Simulation summary

Ga2BN3 in Imm2 (at 5 GPa) was studied in evGW@r2SCAN, where its calculated bandgap equals 4.42 eV.
Within HSE, Heusler MnFe₂Si (+3% (001) biaxial strain) is found to have a calculated bandgap of 0.00 eV.
ordered Rb₀.₅K₂.₅P in P3m1 was studied in HSE, where its volume per atom equals 36.2 Å³/atom.
Within GGA-PBEsol, SrC₆ in Pm3̄m (at the lattice parameters of SrB₆) is found to have a density of electronic states g(E) within roughly 0.2 eV on either side of the Fermi level of 0.508 states/eV per atom.
aluminium monotelluride in C2/m was studied in HSE06@PBE, where its calculated bandgap equals 2.08 eV.
YCu in Cmcm (at the lattice parameters of YAu) was studied in optB88-vdW, where its calculated bandgap equals 0.00 eV. In experiments on unstrained YCu (B2 (CsCl type), Pm-3m), the band gap is 0 eV (a metal, no gap).
Within r²SCAN, MgBeMn₂Te₄ in Cm (+4.5% strain along [010], no Poisson relaxation) is found to have a net magnetic moment μ of 0.00 Bohr magnetons per atom.
ordered GeS₀.₂₅Te₀.₇₅ in R3m (-0.5% (0001) biaxial strain) was studied in GGA-PBEsol, where its E_strain equals 0.340 meV per atom and its mean in-plane stress (negative in compression) equals -0.373 GPa.
CrIr₂Ni in I4̄m2 was studied in GGA-PBEsol, where its net magnetic moment μ equals 0.00 Bohr magnetons per atom.
HfNbGaC in P6̄m2 was studied in PBEsol+DMFT, where its long-time d-shell moment in the paramagnet (maximum over sites) equals 0.016 Bohr magnetons, its largest instantaneous d-shell magnetic moment equals 1.695 Bohr magnetons and its quasiparticle mass enhancement equals 1.040.
ordered Al₀.₅Ga₀.₅TaO₄ in Cm was studied in HSE, where its E_form equals -2.83 eV atom⁻¹.
Within HSE, Re₃Pt₁₂Cu in P4/mmm (+4.5% shear, axes [001] and [100]) is found to have a density of electronic states g(E) within roughly 0.4 eV on either side of the Fermi level of 0.844 states/eV per atom, an E_strain of 12.00 meV per atom and a τ of 5.747 GPa.
MgMnCoPt in P-42m (+2% biaxial strain in the (100) plane, other dimensions held) was studied in r2SCAN+rVV10, where its density of electronic states g(E) within roughly 0.4 eV on either side of the Fermi level equals 0.649 states/eV per atom, its spin polarization P close to the Fermi level equals -41.83 % and its maximum local spin moment equals 3.816 Bohr magnetons.
Within WC, YTi2Ir2 in I4/mmm is found to have a density of electronic states g(E) within roughly 0.2 eV on either side of the Fermi level of 0.964 states/eV per atom.
Pt₅NiZn₄ in P4/mmm was studied in r²SCAN, where its E_form equals -0.48 eV atom⁻¹.
scandium monoantimonide in P2₁3 was studied in GGA-PBEsol, where its E_form equals -0.85 eV atom⁻¹. Experimentally, ScSb (Fm-3m) has a formation enthalpy of -224 kJ/mol (298 K, direct synthesis calorimetry).